Simulation summary

## Rh$_{2}$Pd$_{3}$ [#166]
PBEsol results
volume: 14.1 Å3/atom

## Sr(SH)Br [#186]
r2SCAN+rVV10 results
volume: 28.4 Å3/atom

## Mg$_{2}$CdZnS$_{4}$ [#121]
HSE06 results
volume: 22.6 Å3/atom

## 2H-CuFeO$_{2}$
r2SCAN results
volume: 11.3 Å3/atom
measured: volume 11.42 Å³/atom (diffraction)

## K2C2O4 [Pbam]
r2SCAN+rVV10 results
volume: 13.8 Å3/atom
measured: volume 14.35 Å³/atom (diffraction)

## Hf2Ti2C3 [C2/m]
r2SCAN results
volume: 13.0 Å3/atom

## Sc$_{3}$As$_{2}$S [#71]
r2SCAN+rVV10 results
volume: 19.4 Å3/atom

## SmN [#225]
r2SCAN results
volume: 16.2 Å3/atom
measured: volume 16.08 Å³/atom (diffraction)

## MoTeSe [#164]
rev-vdW-DF2 results
volume: 22.9 Å3/atom

## NaAlSnSe$_{4}$ [#82]
HSE06 results
volume: 30.0 Å3/atom

## ordered ZnTe$_{0.5}$Se$_{0.5}$ [#160]
HSE06 results
volume: 26.1 Å3/atom

## Sc$_{4}$Rh$_{7}$Ge$_{6}$ [#229]
r2SCAN results
volume: 15.8 Å3/atom